First-principles data

With r2SCAN meta-GGA, we obtain for Be4SY2Zr [R-3m, #166] a volume per atom of 16.6 Å^3/atom.

Calculations on ClNZn2 [Pna21, #33] with r2SCAN meta-GGA yield a volume per atom of 16.9 Å^3/atom.

Calculations on Ag3S4V [P-43m, #215] with DFT (PBEsol) yield a volume per atom of 25.2 Å^3/atom.

As measured, GaO4P (P3121) has a volume of 12.74 Å³/atom (293 K, diffraction). Calculations on GaO4P [Pc, #7] with DFT (PBE) yield a volume per atom of 15.4 Å^3/atom.

Calculations on Cl2O6Pb2PdSe2 [P21/c, #14] with r2SCAN meta-GGA yield a volume per atom of 18.5 Å^3/atom.

With r2SCAN meta-GGA, we obtain for F2O4SSr2 [I-42m, #121] a volume per atom of 15.2 Å^3/atom.

Calculations on AuCoF8 [C2/m, #12] with r²SCAN+U yield a volume per atom of 13.1 Å^3/atom.

When HfO2 (P21/c) is measured, the volume is 11.53 Å³/atom (diffraction). With r2SCAN meta-GGA, we obtain for cotunnite HfO2 [Pnma] a volume per atom of 9.9 Å^3/atom.

With r2SCAN meta-GGA, we obtain for Li2S2Zn [R3m, #160] (spin polarization neglected) a volume per atom of 17.5 Å^3/atom.

Calculations on BeCo2Zr [R-3m, #166] with DFT (PBE) yield a volume per atom of 13.3 Å^3/atom.

Calculations on Ba2F6LiNa [Fm-3m, #225] with r2SCAN meta-GGA yield a volume per atom of 13.6 Å^3/atom.

With r2SCAN meta-GGA, we obtain for V2CrC2 [Cmcm] a volume per atom of 9.4 Å^3/atom.